Computed values

Q: What does DFT-HSE06 give for Sr4Hf3O10 (Cmce, orthorhombic)?
A: The electronic contribution to the dielectric constant is 3.75, the index of refraction (n) is 1.94, the optical anisotropy Δn is 0.018, the optical reflectivity at photon energies below Eg is 0.102 and the αe is 27.8 Å³ per formula unit.

Task: estimate the r2SCAN+rVV10 and r2SCAN result for BiSbTe3 (P2/m, monoclinic).
Answer: frequency of the strongest IR mode 63 cm^-1, integrated molar absorption coefficient of the strongest IR band 1432 km/mol, sum of infrared (IR) band intensities 3323 km/mol and highest polar LO phonon frequency 155 cm^-1

Q: What does DFT-r2SCAN give for cubic SiAs2?
A: The ΔHf is 0.03 eV per atom.
Measurements on SiAs2 (Pbam) find a formation enthalpy of -11.1 kJ/mol (298 K, direct synthesis drop calorimetry).

Task: estimate the r2SCAN+rVV10 result for Mg2In2SeS4 (P-3m1, trigonal) (at a temperature of 300 K).
Answer: median free path of the heat carriers 42 nm, median group velocity of heat-carrying phonons 2.2 km/s and median phonon lifetime (heat-carrying modes) 20 ps